Simulation summary

[rVV10] BiSBr (space group P21/m, no. 11), +0.8% (100) biaxial strain (remark: without LO-TO splitting): top optical phonon = 246 cm⁻¹ [expt.: unstrained BiSBr (Pnma): highest zone-centre phonon = 286.7 cm⁻¹ (Raman spectroscopy)]